DFT results

| Compound | Space group | Case | experimental value | Method | Remark | Calculated energy band gap [eV] |
|---|---|---|---|---|---|---|
| GeSi | Cm, monoclinic | at p = 1 GPa | Si0.5Ge0.5 (alloy, amorphous): optical gap = 1.43 eV (film, hydrogenated a-Si,Ge:H, about 50 at.% Ge, magnetron sputtered, Tauc plot) | optB88-vdW | - | 0.00 |
| Ge₂N₈Si₃Sn | C2, monoclinic | (001) plane strained biaxially by -0.8% | - | LDA | - | 2.39 |
| γ-BLiO₂ | - | ε_[001] = -1%, uniaxial | unstrained BLiO2 (P21/c): optical gap = 7.56 eV (vacuum-UV transmission cutoff) | PBE | - | 7.40 |
| ThCr2Si2-type Co₂LaP₂ | I4/mmm, tetragonal | (110) plane strained biaxially by +3% | unstrained Co2LaP2 (I4/mmm): band gap = 0 eV (a metal, no gap) | PBEsol | - | 0.00 |
| F₄GaLi | R3̄m, rhombohedral | - | - | PBE0@PBE | - | 7.17 |
| GeSi2 | C2/m | - | - | HSEsol | - | 0.95 |
| GeS₄Sb₂ | R3m, rhombohedral | (0001) plane strained biaxially by +1.5% | - | PBE0 | doubtful: the step to a band edge, which was taken from another method's bands, may not hold here | 0.67 |
| Bi₄GeTe₇ | P3̄m1, trigonal | - | band gap = 0.21 eV (electrical resistivity) | GLLB-SC | - | 0.85 |
| CaO₂Sr | R3̄m, rhombohedral | at p = 2 GPa | - | HSE06@PBE | - | 5.21 |
| HfS₄Zr | P3̄m1, trigonal | ε_[11̄00] = -0.8%, uniaxial | - | GW (G₀W₀@PBE) | - | 1.50 |
| CaO₁₂PbSb₄ | P3̄1m, trigonal | ε_[11̄00] = +2%, uniaxial | - | HSE06@PBE | - | 3.63 |
| GeHfN₈Si₃Sn | Pm, monoclinic | at p = 4.5 GPa | - | WC | - | 2.07 |
| BaBi₄CaMg₄ | P2/m, monoclinic | - | - | rSCAN | - | 0.84 |
| wurtzite MgTe | - | - | band gap = 3.49 eV (β, wurtzite, direct) | HSE06@PBE | - | 3.28 |
| GeNi₂ | Pnma, orthorhombic | -2.25% biaxial (001) strain at constant perpendicular cell length | - | PBEsol | - | 0.00 |
| ferruccite (BF₄Na) | Cmcm, orthorhombic | +2% biaxial (001) strain at constant perpendicular cell length | - | HSE06@PBE | - | 9.96 |
| Ba₃HfO₉Ti₂ | P4mm, tetragonal | (001) plane strained biaxially by -2.4% | - | PBE | - | 1.79 |
| In2Ga2PSb3 | Amm2 | +0.8% biaxial strain in the (001) plane | - | HSE03 | - | 0.00 |
| Co3Al5 | Pm | -2% biaxial strain in the (001) plane | - | PBEsol | - | 0.00 |
| In3AsSb2 | P3m1 | on the lattice of Ga3AsSb2 | - | r2SCAN+D3(BJ)-ATM | - | 0.00 |
| GeSiS4 | I-4 | - | - | GW (G₀W₀@PBE) | - | 3.72 |
| O₁₈SrW₆ | P6/mmm, hexagonal | - | - | r2SCAN | - | 0.00 |
| tetragonal Ru₂Si₃ | - | - | band gap = 0.44 eV (high-temperature, thermal gap) | HSE06@PBE | - | 0.85 |
| CeNO₄ | Cmcm, orthorhombic | under uniaxial strain of +3% in the [100] direction, other dimensions fixed | - | PBE | - | 0.00 |
| rock salt NZr | Fm3̄m, cubic | ε_[110] = -0.8%, uniaxial | unstrained NZr (NaCl type, Fm-3m): band gap = 0 eV (a metal, no gap) | LDA | - | 0.00 |
| GaN | - | sheet | - | HSE06 | - | 3.44 |
| Bi₂LiNbO₆ | Pm, monoclinic | - | - | HSE06@PBE | - | 3.65 |
| CoFeO₂ | R3̄m, rhombohedral | - | - | r2SCAN | - | 0.00 |
| Ba₃HfO₉Zr₂ | Cmmm, orthorhombic | constrained to the Ba₃HfTi₂O₉ lattice | - | revPBE | - | 3.51 |
| MoS₃TeV | P3m1, trigonal | - | - | HSEsol | - | 0.00 |
| BaCaO₆Ti₂ | P4/mmm, tetragonal | (001) plane strained biaxially by +1.5% | - | r2SCAN | - | 2.17 |
| InN₆Sc₃Y₂ | Cm, monoclinic | (001) plane strained biaxially by -3.6% | - | LDA | - | 0.15 |